DFT results

orthorhombic Na₄AgF₃Br₂ (space group Immm), +2% uniaxial deformation along [010]; PBEsol; volume: 18.5 Å³ per atom
cubic Rb₂Se; PBEsol; density: 3.316 g/cm³; mean distance to the nearest neighbour: 3.438 Å; lattice constant a: 7.940 Å; mean distance from the Se site to its 8 nearest neighbours: 3.438 Å; vs observed: density = 3.22 g/cm³, a = 8.01 Å (cubic)
B2 NiMn (space group Pm3̄m); PBE; volume: 12.4 Å³ per atom; vs observed: volume = 13.23 Å³/atom (diffraction)
rhombohedral ordered Mg₀.₆Zn₀.₄O (space group R3̄m), under 8 GPa pressure; PET-OMAD-S+D3(BJ) (machine-learned potential); volume: 8.9 Å³ per atom